Simulation summary

## cubic MnPtNi6 (Fm-3m), +2.4% biaxial strain in the (111) plane, other dimensions held
PBEsol results
magnetic moment: 0.98 μB per atom

## CoAuAg2 (Pmm2), spins alternating (010) planes
LDA results
magnetic moment: 0.00 μB per atom

## cubic Ca3VO4 (Pm-3m)
PBE results
magnetic moment: 0.00 μB per atom

## tetragonal BaFe2HfO6 (P4/mmm)
revPBE results
remark: doubtful
magnetic moment: 0.55 μB per atom

## TiF3, nanosheet
PBEsol results
magnetic moment: 0.25 μB per atom

## FeB-type MnB (Pnma)
PBEsol results
magnetic moment: 0.89 μB per atom
observed: saturation moment per atom 0.9153 μB (polycrystal, 96.2% dense, 5 K, SQUID magnetometry)

## rhombohedral W2CoNiSi2 (R-3m)
r2SCAN results
magnetic moment: 0.27 μB per atom

## antiperovskite Mn3GaC (Pm-3m), spins ferromagnetic
PBEsol results
magnetic moment: 0.77 μB per atom
observed: Mn3GaC (cubic perovskite, Pm-3m): saturation moment per atom 0.852 μB (ferromagnetic cubic phase)